{"compound": "Pd5SnSi", "space_group": "No. 123", "method": "r²SCAN", "formation energy from the elements [eV/atom]": -0.61}
{"compound": "InSbSe3", "space_group": "No. 12", "method": "r²SCAN+rVV10", "formation energy from the elements [eV/atom]": -0.49}
{"compound": "Sm5Bi6", "space_group": "No. 129", "method": "r²SCAN+rVV10", "formation energy from the elements [eV/atom]": -1.04}
{"compound": "HgZn7Se4S4", "space_group": "P-42m", "method": "r²SCAN", "formation energy from the elements [eV/atom]": -0.82}
{"compound": "Nd7Mn9O28", "space_group": "Pm", "method": "r²SCAN", "formation energy from the elements [eV/atom]": -2.71}
{"compound": "lepidocrocite (FeO(OH))", "space_group": "No. 36", "method": "r²SCAN+rVV10", "formation energy from the elements [eV/atom]": -1.45, "expt.": "formation enthalpy = -549.6 kJ/mol (at 298 K, by acid-solution calorimetry)"}
{"compound": "Ti3N", "space_group": "No. 167", "method": "r²SCAN", "formation energy from the elements [eV/atom]": -1.07}
{"compound": "RbB2AsO6", "space_group": "No. 122", "method": "r²SCAN", "formation energy from the elements [eV/atom]": -2.11}
{"compound": "MgHfSb2O8", "space_group": "No. 65", "method": "r²SCAN", "formation energy from the elements [eV/atom]": -2.38}
{"compound": "In3SbO6", "space_group": "No. 148", "method": "r²SCAN", "formation energy from the elements [eV/atom]": -1.55}
{"compound": "K4Li2WNiAs4", "space_group": "No. 23", "method": "r²SCAN+rVV10", "formation energy from the elements [eV/atom]": -0.54}
{"compound": "PdBe4", "space_group": "I4/m", "method": "r²SCAN", "formation energy from the elements [eV/atom]": -0.25}
{"compound": "K3GaI6", "space_group": "No. 36", "method": "r²SCAN", "formation energy from the elements [eV/atom]": -1.22}
{"compound": "beta-PbO2", "method": "r²SCAN", "formation energy from the elements [eV/atom]": -0.95, "expt.": "formation enthalpy = -277.4 kJ/mol (plattnerite, 298.15 K)"}
{"compound": "Te2SeO7", "space_group": "No. 31", "method": "r²SCAN", "formation energy from the elements [eV/atom]": -0.89}
{"compound": "CaLuAlSi2", "space_group": "No. 62", "method": "r²SCAN", "formation energy from the elements [eV/atom]": -0.58}
{"compound": "CsB2As4", "space_group": "I222", "method": "HSE06", "formation energy from the elements [eV/atom]": -0.22}
{"compound": "Heusler ScPd2Sn", "space_group": "No. 225", "method": "r²SCAN", "formation energy from the elements [eV/atom]": -0.89}
{"compound": "Ba3Ni2Ge2H3F", "space_group": "No. 44", "method": "r²SCAN", "formation energy from the elements [eV/atom]": -1.03}
{"compound": "Ag2ZnSnO4", "space_group": "P2/c", "method": "HSE06", "formation energy from the elements [eV/atom]": -1.05}
{"compound": "ScNi2B2C", "space_group": "No. 63", "method": "r²SCAN", "formation energy from the elements [eV/atom]": -0.41}
{"compound": "AlTa3S6", "space_group": "No. 182", "method": "HSE06", "formation energy from the elements [eV/atom]": -1.26}
{"compound": "Lu3Mn5O14", "space_group": "R-3m", "method": "r²SCAN+U", "formation energy from the elements [eV/atom]": -2.63}
{"compound": "PbPt2O6", "space_group": "No. 60", "method": "r²SCAN", "formation energy from the elements [eV/atom]": -0.68}
{"compound": "HfWRe2N6", "space_group": "No. 20", "method": "r²SCAN", "formation energy from the elements [eV/atom]": -0.77}
{"compound": "Tb3Au5Zn6", "space_group": "Immm", "method": "r²SCAN", "formation energy from the elements [eV/atom]": -0.62}
{"compound": "RhAsS", "space_group": "No. 198", "method": "r²SCAN+rVV10", "formation energy from the elements [eV/atom]": -0.76}
{"compound": "HgBeSe2", "space_group": "I-42d", "method": "r²SCAN+rVV10", "formation energy from the elements [eV/atom]": -0.57}
{"compound": "Ta5Se8", "space_group": "No. 194", "method": "r²SCAN+rVV10", "formation energy from the elements [eV/atom]": -0.91}
{"compound": "HfO2", "space_group": "C2/m", "method": "PBE0", "formation energy from the elements [eV/atom]": -3.58, "expt.": "HfO2 (phase not stated): formation enthalpy = -273.6 kcal/mol (298.15 K, combustion calorimetry)"}
{"compound": "LuAgMg2S4", "space_group": "No. 65", "method": "r²SCAN+rVV10", "formation energy from the elements [eV/atom]": -1.56}
{"compound": "Cs4Cu2Cd5S8", "space_group": "No. 5", "method": "r²SCAN", "formation energy from the elements [eV/atom]": -0.96}